r2SCAN gives Ba2AsCl (R-3m) a cell volume per atom of 37 Å^3/atom.
r2SCAN+rVV10 gives GaAlF4 (P4/mbm) a cell volume per atom of 13 Å^3/atom.
r2SCAN+U gives HeFeF3 (Pm-3m) a cell volume per atom of 12 Å^3/atom.
r2SCAN predicts that NbCoB2 (Pnma) (no spin) has a cell volume per atom of 9 Å^3/atom. Measurements on NbCoB2 (Pnma) find a volume of 9.72 Å³/atom (diffraction).
r2SCAN+rVV10 predicts that rhombohedral CsGeCl3 (R3m) has a cell volume per atom of 31 Å^3/atom.
r2SCAN predicts that K2C2O5 (C2) has a cell volume per atom of 16 Å^3/atom.
PBE gives double perovskite Sr2ZnWO6 (P21/c) a cell volume per atom of 13 Å^3/atom. Measurements on it find a volume of 12.52 Å³/atom (diffraction).
r2SCAN gives SrSmIr (Pbcm) a cell volume per atom of 30 Å^3/atom.
PBE gives SrB6 (Pm-3m) a cell volume per atom of 11 Å^3/atom.
PBE gives V3O7 (I-4) a cell volume per atom of 32 Å^3/atom.
r2SCAN+D4 predicts that POF2 (P21) has a cell volume per atom of 15 Å^3/atom.
r2SCAN predicts that ordered Sn0.1Ge0.8Si0.1 (I-4m2) (non-spin-polarized) has a cell volume per atom of 24 Å^3/atom.
r2SCAN predicts that MgScGaO4 (R3m) has a cell volume per atom of 11 Å^3/atom.
r2SCAN predicts that LiMoGa2 (Fm-3m) (non-spin-polarized) has a cell volume per atom of 15 Å^3/atom.
PBE gives Cs2CuVSe4 (Fddd) a cell volume per atom of 34 Å^3/atom.
PBE predicts that Rb2PtC2 (P-3m1) has a cell volume per atom of 27 Å^3/atom. Experiment gives it a volume of 26.08 Å³/atom (diffraction).
r2SCAN+U predicts that NiFeV2O8 (P1) has a cell volume per atom of 11 Å^3/atom.
r2SCAN predicts that Hf2Zr3Ge3 (P63/mcm) has a cell volume per atom of 20 Å^3/atom.
r2SCAN predicts that TiAu2Cd (Fm-3m) has a cell volume per atom of 18 Å^3/atom.
r2SCAN predicts that SrRuO3 (I4/mmm) has a cell volume per atom of 12 Å^3/atom. Experiment gives SrRuO3 (Pnma) a volume of 12.08 Å³/atom (diffraction).
r2SCAN gives La3CoAl (R3) a cell volume per atom of 28 Å^3/atom.
vdW-DF-cx predicts that Tl2AuTaSe4 (C2) has a cell volume per atom of 28 Å^3/atom.
LAK gives Li3P (R3m) a cell volume per atom of 14 Å^3/atom. Measurements on Li3P (P63/mmc) find a volume of 14.63 Å³/atom (167 K, diffraction).
r2SCAN+rVV10 gives Rb2SnSb2 (Ibam) a cell volume per atom of 43 Å^3/atom.